{"compound": "rhombohedral PdCoSe2", "space_group": "R-3m, #166", "system": "(0001)-plane biaxial strain: -1.2%", "method": "GGA-PBEsol", "cell volume per atom [A^3/atom]": 17.3}
{"compound": "trigonal NiPt", "space_group": "P3m1, #156", "system": "(11-20)-plane biaxial strain: -1.6%", "method": "PET-OMat-S (machine-learned potential)", "cell volume per atom [A^3/atom]": 13.3}
{"compound": "hexagonal SiN2O7", "space_group": "P6_3/m, #176", "method": "LDA", "cell volume per atom [A^3/atom]": 9.5}
{"compound": "trigonal Sr2GeVO6", "space_group": "P-3m1, #164", "method": "SevenNet-l3i5 (machine-learned potential)", "cell volume per atom [A^3/atom]": 13.4}
{"compound": "trigonal ordered NbSSe0.5Te0.5", "space_group": "P3m1, #156", "method": "PBE+D3(BJ)", "cell volume per atom [A^3/atom]": 20.7}
{"compound": "orthorhombic Co3NiSi8", "space_group": "Pmmm, #47", "method": "MACE-MPA-0 (machine-learned potential)", "cell volume per atom [A^3/atom]": 13.0}
{"compound": "trigonal ordered In0.25Ga0.75Se", "space_group": "P3m1, #156", "method": "PBE+D3(BJ)", "cell volume per atom [A^3/atom]": 25.6}
{"compound": "rhombohedral Sn2WSiO8", "space_group": "R3m, #160", "method": "PET-MAD-S 1.6 (machine-learned potential)", "cell volume per atom [A^3/atom]": 26.3}
{"compound": "trigonal Se", "space_group": "P3221", "method": "PBEsol+D3", "cell volume per atom [A^3/atom]": 23.6, "measured": "volume 27.10 Å³/atom (diffraction)"}
{"compound": "trigonal WVN2", "space_group": "P3m1, #156", "method": "r²SCAN", "cell volume per atom [A^3/atom]": 11.2}
{"compound": "rhombohedral ordered Cd0.5Zn0.5SnO3", "space_group": "R3, #146", "method": "LDA", "cell volume per atom [A^3/atom]": 11.8}
{"compound": "PtCoOSe", "space_group": "R3m", "system": "+2.25% uniaxial strain along [1-100]", "method": "PW91", "cell volume per atom [A^3/atom]": 14.5}